Sn2CGe [#115]
functional: MACE-MPA-0 (machine-learned potential)
shear modulus (Hill average): 26.68 GPa
Young's modulus (Hill average): 71.81 GPa
elastic constant C11: 113.7 GPa
elastic constant C12: 46.04 GPa
elastic constant C13: 67.56 GPa
elastic constant C33: 112.1 GPa

TaVSe2 [R-3m]
functional: SevenNet-l3i5 (machine-learned potential)
remark: doubtful: it relaxed to a cell whose proportions differ from the given one's by over 8%
shear modulus (Hill average): 48.63 GPa
Young's modulus (Hill average): 124.0 GPa
elastic constant C11: 148.5 GPa
elastic constant C12: 49.29 GPa
elastic constant C13: 56.48 GPa
elastic constant C33: 218.3 GPa

MgGeN2 [#156]
functional: r2SCAN
shear modulus (Hill average): 78.94 GPa
Young's modulus (Hill average): 200.3 GPa
elastic constant C11: 270.4 GPa
elastic constant C12: 98.81 GPa
elastic constant C13: 67.13 GPa

tetragonal YOCl [P4/nmm], on the lattice of PrOCl
functional: PBEsol
shear modulus (Hill average): 15.87 GPa
Young's modulus (Hill average): 40.71 GPa
elastic constant C11: 130.8 GPa
elastic constant C12: 29.17 GPa
elastic constant C13: 39.16 GPa

SnGe3S4 [#8]
functional: PET-OMAD-S (machine-learned potential)
shear modulus (Hill average): 22.95 GPa
Young's modulus (Hill average): 55.83 GPa

Hf2SiC3 [Cm]
functional: PET-OMat-S (machine-learned potential)
shear modulus (Hill average): 101.5 GPa
Young's modulus (Hill average): 257.7 GPa
Poisson's ratio (Hill average): 0.269
longitudinal speed of sound in a polycrystal: 5.812 km/s
transverse speed of sound in a polycrystal: 3.266 km/s
elastic Debye temperature: 469.4 K

TaW3C2N2 [Pmm2]
functional: MACE-MPA-0 (machine-learned potential)
shear modulus (Hill average): 132.6 GPa
Young's modulus (Hill average): 351.4 GPa

C15 TaV2 [#227]
functional: PET-OMAD-S (machine-learned potential)
shear modulus (Hill average): 48.57 GPa
Young's modulus (Hill average): 133.6 GPa
elastic constant C11: 250.5 GPa
elastic constant C12: 142.6 GPa
elastic constant C44: 45.27 GPa
Poisson's ratio (Hill average): 0.375
lab value: shear modulus 47.8 GPa (10 K, resonant ultrasound spectroscopy), Poisson's ratio 0.375 (300 K, resonant ultrasound spectroscopy); TaV2 (alloy, Im-3m): Young's modulus 143.8 GPa (295 K, resonant ultrasound spectroscopy)

In5AlP6 [#156]
functional: GFN1-xTB (tight binding)
shear modulus (Hill average): 25.60 GPa
Young's modulus (Hill average): 68.22 GPa
elastic constant C11: 104.4 GPa
elastic constant C12: 52.81 GPa
elastic constant C13: 44.63 GPa
elastic constant C33: 117.3 GPa

Mn6ZnGeC2 [#123]
functional: SevenNet-l3i5 (machine-learned potential)
shear modulus (Hill average): 68.18 GPa
Young's modulus (Hill average): 179.2 GPa
elastic constant C11: 271.4 GPa
elastic constant C12: 90.66 GPa
elastic constant C13: 105.1 GPa
elastic constant C33: 309.1 GPa

CaIn [#221]
functional: MACE-MPA-0 (machine-learned potential)
shear modulus (Hill average): 21.41 GPa
Young's modulus (Hill average): 52.17 GPa
elastic constant C11: 47.39 GPa
elastic constant C12: 22.63 GPa
elastic constant C44: 30.89 GPa
Poisson's ratio (Hill average): 0.218

ZrTiAs2 [#187], P-6m2 order with 9% unlike pairs
functional: PET-OMat-S (machine-learned potential)
shear modulus (Hill average): 65.04 GPa
Young's modulus (Hill average): 164.6 GPa
elastic constant C11: 173.3 GPa
elastic constant C12: 71.54 GPa
elastic constant C13: 95.56 GPa
elastic constant C33: 184.8 GPa

Ru3Ti [Immm]
functional: PET-MAD-S 1.6 (machine-learned potential)
shear modulus (Hill average): 98.00 GPa
Young's modulus (Hill average): 258.0 GPa
Poisson's ratio (Hill average): 0.316
longitudinal speed of sound in a polycrystal: 5.936 km/s
transverse speed of sound in a polycrystal: 3.077 km/s
elastic Debye temperature: 424.6 K

Li3N [P6/mmm]
functional: PET-OMAD-S+D3(BJ) (machine-learned potential)
shear modulus (Hill average): 39.30 GPa
Young's modulus (Hill average): 96.76 GPa
elastic constant C11: 143.5 GPa
elastic constant C12: 23.14 GPa
elastic constant C13: 14.43 GPa
elastic constant C33: 148.9 GPa
lab value: C11 114 GPa (acoustic slopes of measured phonon dispersion curves), C12 38 GPa (acoustic slopes of measured phonon dispersion curves), C33 118 GPa (acoustic slopes of measured phonon dispersion curves)

δ-TiN
functional: GFN1-xTB (tight binding)
shear modulus (Hill average): 101.3 GPa
Young's modulus (Hill average): 265.6 GPa
elastic constant C11: 369.1 GPa
elastic constant C12: 167.2 GPa
elastic constant C44: 101.5 GPa
Poisson's ratio (Hill average): 0.311
lab value: shear modulus 210 GPa (polycrystal, 298 K), Young's modulus 450 GPa (298 K), C11 625 GPa (cubic), C12 165 GPa (cubic), C44 163 GPa (cubic), Poisson's ratio 0.25

Mg5Zn2O7 [R-3m]
functional: SevenNet-l3i5 (machine-learned potential)
shear modulus (Hill average): 79.56 GPa
Young's modulus (Hill average): 202.8 GPa
elastic constant C11: 276.8 GPa
elastic constant C12: 94.95 GPa
elastic constant C13: 81.10 GPa
elastic constant C33: 283.3 GPa

Pt [#225]
functional: PET-MAD-S 1.6 (machine-learned potential)
shear modulus (Hill average): 28.80 GPa
Young's modulus (Hill average): 82.71 GPa
elastic constant C11: 241.8 GPa
elastic constant C12: 201.3 GPa
elastic constant C44: 36.53 GPa
Poisson's ratio (Hill average): 0.436
lab value: shear modulus 64 GPa (approximate, depends on sample preparation), Young's modulus 173 GPa (fcc), C11 346.7 GPa (single crystal, 300 K), C12 250.7 GPa (cubic, single crystal), C44 76 GPa (fcc), Poisson's ratio 0.38 (polycrystal, 295 K)

CdSnO3 [#12]
functional: MACE-MPA-0 (machine-learned potential)
shear modulus (Hill average): 25.56 GPa
Young's modulus (Hill average): 70.37 GPa
Poisson's ratio (Hill average): 0.376
longitudinal speed of sound in a polycrystal: 4.490 km/s
transverse speed of sound in a polycrystal: 1.999 km/s
elastic Debye temperature: 275.4 K
lab value: CdSnO3 (perovskite structure, Pnma): longitudinal speed of sound 6.33 km/s (polycrystal), transverse speed of sound 3.38 km/s (polycrystal)

stishovite (SiO2) [#136], at 5 GPa
functional: rigid-ion Morse (force field)
shear modulus (Hill average): 155.9 GPa
Young's modulus (Hill average): 403.3 GPa
elastic constant C11: 499.2 GPa
elastic constant C12: 158.3 GPa
elastic constant C13: 260.8 GPa
elastic constant C33: 624.4 GPa
lab value: SiO2 (P42/mnm) at ambient pressure: Young's modulus 536.2 GPa (single crystal, Hill average of measured single-crystal constants); SiO2 (stishovite (rutile structure), P42/mnm) at ambient pressure: C11 453 GPa (298 K), C12 211 GPa (298 K), C13 203 GPa (298 K), C33 776 GPa (298 K); SiO2 (stishovite, P42/mnm) at ambient pressure: shear modulus 220 GPa (298 K, Voigt-Reuss-Hill average)

rock-salt InP [Fm-3m]
functional: GFN1-xTB (tight binding)
shear modulus (Hill average): 51.13 GPa
Young's modulus (Hill average): 130.9 GPa
elastic constant C11: 259.1 GPa
elastic constant C12: 19.69 GPa
elastic constant C44: 26.48 GPa
lab value: InP (F-43m): shear modulus 33 GPa, Young's modulus 86 GPa

Li2AuSn [F-43m]
functional: PET-MAD-S 1.6 (machine-learned potential)
shear modulus (Hill average): 29.97 GPa
Young's modulus (Hill average): 77.44 GPa
elastic constant C11: 77.95 GPa
elastic constant C12: 54.17 GPa
elastic constant C44: 54.61 GPa
Poisson's ratio (Hill average): 0.292

CaSiO3 [#221], on the lattice of PbSiO3
functional: r2SCAN
shear modulus (Hill average): 115.0 GPa
Young's modulus (Hill average): 272.6 GPa
elastic constant C11: 220.2 GPa
elastic constant C12: 105.9 GPa
elastic constant C44: 183.2 GPa

CuGaBS4 [#82]
functional: MACE-MPA-0 (machine-learned potential)
shear modulus (Hill average): 27.51 GPa
Young's modulus (Hill average): 69.81 GPa
elastic constant C11: 82.64 GPa
elastic constant C12: 53.66 GPa
elastic constant C13: 30.76 GPa
elastic constant C33: 67.32 GPa

Al3P2As [#156], on the lattice of Ga3P2As
functional: MACE-MPA-0 (machine-learned potential)
shear modulus (Hill average): 41.37 GPa
Young's modulus (Hill average): 107.3 GPa
elastic constant C11: 152.9 GPa
elastic constant C12: 60.53 GPa
elastic constant C13: 50.89 GPa
elastic constant C33: 163.9 GPa

ScSbSe2Te [R3m]
functional: LDA
shear modulus (Hill average): 28.53 GPa
Young's modulus (Hill average): 70.92 GPa
elastic constant C11: 96.07 GPa
elastic constant C12: 27.26 GPa
elastic constant C13: 25.43 GPa

ScInGa2O6 [#164]
functional: PBE
shear modulus (Hill average): 76.64 GPa
Young's modulus (Hill average): 200.3 GPa
elastic constant C11: 268.8 GPa
elastic constant C12: 136.2 GPa
elastic constant C13: 124.5 GPa

GeSn5N8 [#166]
functional: PET-MAD-S 1.6 (machine-learned potential)
shear modulus (Hill average): 107.0 GPa
Young's modulus (Hill average): 269.7 GPa
elastic constant C11: 360.6 GPa
elastic constant C12: 113.8 GPa
elastic constant C13: 90.54 GPa
elastic constant C33: 379.1 GPa

Rb2WI6 [#225]
functional: PET-OMat-S (machine-learned potential)
shear modulus (Hill average): 4.70 GPa
Young's modulus (Hill average): 11.90 GPa
elastic constant C11: 11.92 GPa
elastic constant C12: 6.76 GPa
elastic constant C44: 7.02 GPa
Poisson's ratio (Hill average): 0.266

KNa2PS4 [#121]
functional: MACE-MPA-0 (machine-learned potential)
shear modulus (Hill average): 9.36 GPa
Young's modulus (Hill average): 24.73 GPa
elastic constant C11: 45.82 GPa
elastic constant C12: 13.03 GPa
elastic constant C13: 16.26 GPa
elastic constant C33: 28.32 GPa

V6BiSb [#187]
functional: PET-OMat-S (machine-learned potential)
shear modulus (Hill average): 21.81 GPa
Young's modulus (Hill average): 61.62 GPa
elastic constant C11: 158.4 GPa
elastic constant C12: 116.1 GPa
elastic constant C13: 64.47 GPa
elastic constant C33: 249.9 GPa

Hg2SeTe [#160]
functional: r2SCAN
remark: doubtful
shear modulus (Hill average): 12.94 GPa
Young's modulus (Hill average): 35.36 GPa
elastic constant C11: 65.85 GPa
elastic constant C12: 35.22 GPa
elastic constant C13: 30.72 GPa
elastic constant C33: 72.40 GPa

SnHg3Hf4O12 [#204]
functional: MACE-MPA-0 (machine-learned potential)
shear modulus (Hill average): 58.92 GPa
Young's modulus (Hill average): 158.7 GPa
elastic constant C11: 292.8 GPa
elastic constant C12: 112.4 GPa
elastic constant C44: 44.01 GPa
Poisson's ratio (Hill average): 0.347